Calculated properties

## Co2FeSi in Fm-3m
r2SCAN+rVV10 results
lattice constant a: 5.586 Å
experiment: a = 5.647 Å (L2_1 full-Heusler)